{"formula": "Sc₄CdPb", "sg": "P-6m2", "xc": "DFT (PBEsol)", "volume [A^3/atom]": 22.4}
{"formula": "AgInCuSn", "sg": "Pm", "case": "(001)-plane biaxial strain: +1.2%", "xc": "DFT (PBEsol)", "volume [A^3/atom]": 19.2}
{"formula": "NbO₂", "sg": "C2/m", "lab value": "NbO2 (I41/a): volume 11.72 Å³/atom (diffraction)", "xc": "DFT (PBE)", "volume [A^3/atom]": 13.8}
{"formula": "Zn3HgSe4", "sg": "R3m", "xc": "DFT-LDA", "volume [A^3/atom]": 23.3}
{"formula": "NaY₂CuS₄", "sg": "Cmcm", "xc": "r2SCAN+rVV10", "volume [A^3/atom]": 21.3}
{"formula": "Ca₃SnSe₄", "sg": "Pmmm", "xc": "SCAN", "volume [A^3/atom]": 26.5}
{"formula": "Na₂HCl", "sg": "R-3m", "case": "(10-10)-plane biaxial strain: -1%", "xc": "DFT (PBE)", "volume [A^3/atom]": 18.8}
{"formula": "TaNbO₅", "sg": "Pmm2", "case": "(100)-plane biaxial strain: -2%", "xc": "DFT (PBE)", "volume [A^3/atom]": 13.9}